Calculated properties

We ran r2SCAN+D4 on OH2I3Cl [P21] and found that its average volume per atom is 27.6 Å^3/atom.
We ran GGA-PBE on Rb₂S₃ (dirubidium trisulfide) [Cmc2₁] and found that its average volume per atom is 32.2 Å^3/atom. Measurements on it find a volume of 30.28 Å³/atom (diffraction).
We ran r²SCAN on Al2 Ho3 [P4₂/mnm] and found that its average volume per atom is 25.2 Å^3/atom.
When Al1 Cu1 H6 Mg1 [P4₂nm] is calculated with r²SCAN, the average volume per atom is 8.6 Å^3/atom.
When Cu1 Nb1 Ti2 [P4₂/mmc] is calculated with r2SCAN+rVV10, the average volume per atom is 15.6 Å^3/atom.
We ran GGA-PBE on VO₂ (vanadium(IV) oxide) [P4₂/nmc] and found that its average volume per atom is 14.3 Å^3/atom. When VO2 (P21/c) is measured, the volume is 9.79 Å³/atom (diffraction).
We ran r²SCAN on Cu1 F4 Li1 [P2₁/c] and found that its average volume per atom is 11.0 Å^3/atom.
We ran r²SCAN on Cs2Li5Zn2Cl11 [R3] and found that its average volume per atom is 27.5 Å^3/atom.
We ran r2SCAN+U on Pb2TiTcO6 [Pc] and found that its average volume per atom is 12.6 Å^3/atom.
When Ag1 Cd2 F3 Na2 O2 [P4/nmm] is calculated with r²SCAN, the average volume per atom is 13.2 Å^3/atom.
When Cr5BeB4 [P4/m] is calculated with r²SCAN, the average volume per atom is 8.5 Å^3/atom.
When Lu3 N1 S3 [P6₃/m] is calculated with r²SCAN, the average volume per atom is 22.0 Å^3/atom.
We ran r²SCAN on Ag1 Cd1 Lu1 [P6̄2m] and found that its average volume per atom is 21.8 Å^3/atom.
We ran r2SCAN+rVV10 on Au1 Bi1 S2 [R3̄m] and found that its average volume per atom is 21.4 Å^3/atom.
When claudetite I (arsenious oxide) is calculated with HSE06+D3, the average volume per atom is 15.2 Å^3/atom. Measurements on it find a volume of 15.41 Å³/atom (diffraction).
When T′-lanthanum copper oxide [I4/mmm] is calculated with r²SCAN, the average volume per atom is 14.4 Å^3/atom. In the lab, La2CuO4 (Cmce) shows a volume of 13.58 Å³/atom (diffraction).
We ran r²SCAN on NaDyS2 [R-3m] and found that its average volume per atom is 22.5 Å^3/atom.
We ran GGA-PBE on Na2MnS2 [Ibam] and found that its average volume per atom is 21.1 Å^3/atom.
When Cl₂O₄ (chlorine perchlorate) [P2₁2₁2₁] is calculated with r2SCAN+D4, the average volume per atom is 17.4 Å^3/atom.
When Co11 Si5 V4 [I4/m] is calculated with r²SCAN, the average volume per atom is 11.0 Å^3/atom.
We ran r²SCAN on NaAlH2 [Cmcm] and found that its average volume per atom is 15.6 Å^3/atom.
We ran GGA-PBE on Gd1 Li1 O2 [Pnma] and found that its average volume per atom is 13.2 Å^3/atom.
We ran GGA-PBE on As2 Li1 Nd1 [P4/nmm] and found that its average volume per atom is 21.1 Å^3/atom.
We ran r2SCAN+U on As2 Ni5 O12 [C2] and found that its average volume per atom is 10.6 Å^3/atom.
When F6 K1 Rb2 U1 [P2₁/c] is calculated with r²SCAN, the average volume per atom is 21.1 Å^3/atom.
When HgCdO2 [C2/m] is calculated with r²SCAN, the average volume per atom is 16.2 Å^3/atom. Experimentally, it has a volume of 15.04 Å³/atom (diffraction).
When Ti2W3Si3 [P63/mcm] is calculated with r²SCAN, the average volume per atom is 14.3 Å^3/atom.
When B1 K1 O8 S2 [P1] is calculated with HSE, the average volume per atom is 13.6 Å^3/atom.
When Sr2MnO3F [I4mm] is calculated with r²SCAN, the average volume per atom is 13.5 Å^3/atom.
When Cu1 Li2 Mn3 P3 [P4/nmm] is calculated with r²SCAN, the average volume per atom is 15.4 Å^3/atom.
When thiospinel CuTi₂S₄ [Fd3̄m] is calculated with r2SCAN+rVV10, the average volume per atom is 17.6 Å^3/atom. Experimentally, CuTi2S4 (Fd-3m) has a volume of 17.89 Å³/atom (293 K, diffraction).
When Lu2O2S [P-3m1] is calculated with r²SCAN, the average volume per atom is 15.4 Å^3/atom.